[rVV10] monoclinic NpSeO₅ (P2₁/m, #11): unit-cell parameter a = 4.266 Å, length of lattice vector b = 9.363 Å, unit-cell edge length c = 5.335 Å, theoretical density = 6.180 g/cm3, mean nearest-neighbour (NN) spacing = 1.773 Å, lattice angle β of the conventional cell = 92.96 degrees; vs measured: a = 4.25, b = 9.222, c = 5.384 Å (single crystal, 296 K, single-crystal X-ray diffraction, on the paper's own axes)